Calculated properties

HSEsol gives ScNbO4 (Cmmm) (+2.4% shear strain between [100] and [001]) a theoretical band gap of 3.50 eV. When unstrained ScNbO4 (monoclinic wolframite-type, P2/c) is measured, the band gap is 4.8 eV (powder, UV-vis diffuse reflectance).